Calculated properties

orthorhombic Si₂CGe in #31, +2.4% uniaxial strain along [010], other dimensions held; rev-vdW-DF2; calculated Eg 0.00 eV
monoclinic HfZr₂TiO₈ in #6; HSE06; calculated Eg 5.05 eV
rhombohedral CaPdSb₂O₆ in #146; WC; calculated Eg 0.63 eV
Ge2SiN4 in Imma, -0.75% biaxial strain in the (001) plane; PBE0; calculated Eg 4.38 eV
In2GaF5 in I4mm, -1% uniaxial strain along [110]; GW (G0W0@r2SCAN); calculated Eg 4.78 eV
orthorhombic InGaNAs in #31; MS1; calculated Eg 0.00 eV
YSc4InN6 in P3m1; HSE06; calculated Eg 1.38 eV
tetragonal ScCuOSe in #129; r²SCAN; calculated Eg 1.53 eV
monoclinic Mg₂Cd₂Hg₂TeS₅ in #5; HSE06; calculated Eg 1.61 eV
trigonal TlAlMo₂O₈ in #164, on the lattice of CsAlMo2O8; HSE06; calculated Eg 5.52 eV
rhombohedral Zn₂Al₃InO₈ in #166; HSE06; calculated Eg 4.59 eV
rhombohedral ZnSnF₆ in #148; HSE06; calculated Eg 4.14 eV
hexagonal delafossite YCuO₂, +1% biaxial strain in the (0001) plane, other dimensions held; HSE06; calculated Eg 3.93 eV; vs experimental value: unstrained YCuO2 (phase not stated): optical gap 3.5 eV
tetragonal Ta₃Sc₂Zn in #123; r²SCAN; calculated Eg 0.00 eV
trigonal AlB₂P₂Sb in #156; HSEsol; calculated Eg 0.96 eV
monoclinic PdAuZn in #8, -0.75% biaxial strain in the (001) plane; PBEsol; calculated Eg 0.00 eV
trigonal ScKTe₂ in #164; HSE06; calculated Eg 1.67 eV
hexagonal MgPd₅ in #189, on the lattice of RuPd5; HSEsol; calculated Eg 0.00 eV
Heusler NbRu₂Ga in #225; TM; calculated Eg 0.00 eV
tetragonal ScRhAu₂ in #123; HISS; calculated Eg 0.00 eV
HfZrS2Se2 in C2/m, on the lattice of HfVS2Se2; rev-vdW-DF2; calculated Eg 0.00 eV
tetragonal Ga₂PSb in #122; HSE06; calculated Eg 1.57 eV
tetragonal TiCoPdGa in #119, at 4 GPa; rMS-RPBEl; calculated Eg 0.00 eV
rhombohedral Au₂CuAg₂Sn in #160; HSE06; calculated Eg 0.00 eV
orthorhombic Ca₂Pd₂In in #71, on the lattice of Ca2Pd2Ag; PBEsol; calculated Eg 0.00 eV
cubic La₆Sn₂ON in #225; HSE06; calculated Eg 0.00 eV
ReB2-type RuB₂; r²SCAN; calculated Eg 0.00 eV; vs experimental value: RuB2 (orthorhombic layered, puckered boron honeycomb, Pmmn): band gap 0 eV (metallic, no gap)
monoclinic ScInS₃ in #11, +0.75% uniaxial strain along [010]; r2SCAN+D3(BJ); calculated Eg 2.05 eV
tetragonal HfTaW₂Mo₄ in #123; HSE06; calculated Eg 0.00 eV
tetragonal Al₃As₂Sb in #119, -1.5% biaxial strain in the (001) plane; SCAN; calculated Eg 1.30 eV
orthorhombic Ga₂S₃ in #44, +0.5% biaxial strain in the (001) plane; HSE06; calculated Eg 2.63 eV; vs experimental value: unstrained Ga2S3 (Cc): band gap 3.4 eV
tetragonal Hg₂STe in #115, +3% biaxial strain in the (001) plane, other dimensions held; r²SCAN; calculated Eg 0.00 eV